Computed values

According to DFT (r2SCAN), Al2As3In3P2(11-20) surface (R3m, no. 160) (film thickness 4.1 Å) has a surface energy per unit area of 0.6 J m⁻².
According to PW91, the Sn_Ge defect (next to 1 Ge, 4 Si and 5 W) in GeSiW (Amm2, no. 38) (doped with 25% tin) has a N(E) within ~0.4 eV of EF of 0.225 states/eV per atom.
At the r2SCAN+D3(BJ) level, wurtzite MgSe (P63mc) (remark: doubtful: it includes the strain energy of another functional's geometry) shows a formation energy from the elements of -1.5 eV atom⁻¹. As measured, MgSe (phase not stated) has a formation enthalpy of -272.9 kJ/mol.
According to DFT (LDA), a two-dimensional structure of Ge2SSe (Pmc21, no. 26) (layer number N = 1) has an ionization energy of 4.5 eV. In the lab, Ge2SSe (alloy, Pnma) shows an ionisation energy of 5.6 eV (XPS).
At the DFT (LDA) level, As2BaCu2 (I4/mmm, no. 139) shows a N(E) within ~0.4 eV of EF of 0.434 states/eV per atom.
According to DFT (PBE), Ba2CaHf3O9 (Amm2, no. 38) has a unit-cell parameter a of 4.163 Å, a unit-cell parameter b of 5.897 Å, a c of 17.75 Å, a calculated density of 7.575 g/cm³, an average nearest-neighbour interatomic distance of 2.202 Å and a mean separation ⟨d⟩ between hafnium and its 6 closest neighbors of 2.088 Å.
According to DFT (PBEsol), the Se_Te^0 defect in a sheet of SeTeW (supercell of 36 atoms at an in-plane biaxial strain of +1.2%) has a thickness between the outermost atoms of 3.536 Å, a mean radial shift ⟨Δr⟩ of the defect's first neighbours (negative if inward) of -0.018 Å and a maximum host-atom displacement Δr_max of 0.068 Å.
According to DFT (LDA), the P_Cr^0 defect in chromium thiophosphate (C2/m, no. 12) (36-atom supercell, referenced to the pure elements) (remark: doubtful: it includes the strain energy of another functional's geometry) has a defect formation enthalpy ΔHf of 2.0 eV.
According to DFT (PBEsol), Al2As3Ga (I-4m2, no. 119) has a unit-cell parameter a of 4.015 Å, a c of 17.01 Å, a calculated density of 4.220 g/cm³, an average nearest-neighbour interatomic distance of 2.457 Å and a mean separation ⟨d⟩ between gallium and its 4 closest neighbors of 2.457 Å.
At the DFT (r2SCAN) level, a (110)-oriented surface of orthorhombic tridymite (silica) (C2221, no. 20) (film thickness 13.2 Å) shows an ionization energy of 6.6 eV. When SiO2 (amorphous) is measured, the ionisation energy is 9.4 eV.
According to DFT (PBEsol), the (100) surface of BaH2 (Pnma) (16.6 Å film) has a calculated E_gap of 2.5 eV.
At the DFT (PBE) level, NiSi2Ti(100) surface (Pmmn, no. 59) (film thickness 3.8 Å) shows an electron work function of 4.8 eV.